palladium(II) sulfide in P6$_3$/mmc, hexagonal, +2% biaxial strain parallel to (0001) by DFT (LDA) (remark: without LO-TO splitting) → top zone-centre optical mode 233 1/cm [lab value: unstrained PdS (tetragonal PdS, P42/m): highest zone-centre phonon 400.1 cm⁻¹ (ceramic, 10 K, Raman scattering)]
Zn$_2$Nb in I4/mmm, tetragonal by PET-OMat-S (machine-learned potential) (remark: without LO-TO splitting) → top zone-centre optical mode 194 1/cm
RhSnTe in P21/c by PET-OMat-S (machine-learned potential) (remark: without LO-TO splitting) → top zone-centre optical mode 221 1/cm
RuMnScGe$_2$ in I-4m2, tetragonal by MACE-MPA-0 (machine-learned potential) (remark: without LO-TO splitting) → top zone-centre optical mode 267 1/cm
NiZrSi$_3$ in Cmmm, orthorhombic by PET-OMat-S (machine-learned potential) (remark: without LO-TO splitting) → top zone-centre optical mode 503 1/cm
Al$_4$CoGd$_2$Si$_2$ in I4/mmm, tetragonal by MACE-MPA-0 (machine-learned potential) (remark: without LO-TO splitting) → top zone-centre optical mode 367 1/cm
CaSnN2 in P4/nmm by MACE-MPA-0 (machine-learned potential) (remark: without LO-TO splitting) → top zone-centre optical mode 610 1/cm
PtZrSb in Pnma, orthorhombic by PET-OMat-S (machine-learned potential) (remark: without LO-TO splitting) → top zone-centre optical mode 208 1/cm
Ta6FeP2 in P-62m by DFT-PBEsol (remark: without LO-TO splitting) → top zone-centre optical mode 361 1/cm
C$_{10}$H$_{24}$N$_2$NiO$_6$ in C2, monoclinic, under an applied pressure of 3 GPa by rVV10 (remark: without LO-TO splitting) → top zone-centre optical mode 3459 1/cm
Al$_6$CoLa in P4/mmm, tetragonal by PET-OMat-S (machine-learned potential) (remark: without LO-TO splitting) → top zone-centre optical mode 411 1/cm
Pb$_2$CN$_2$Cl$_2$ in C2/m, monoclinic by DFT-r2SCAN (remark: without LO-TO splitting) → top zone-centre optical mode 2007 1/cm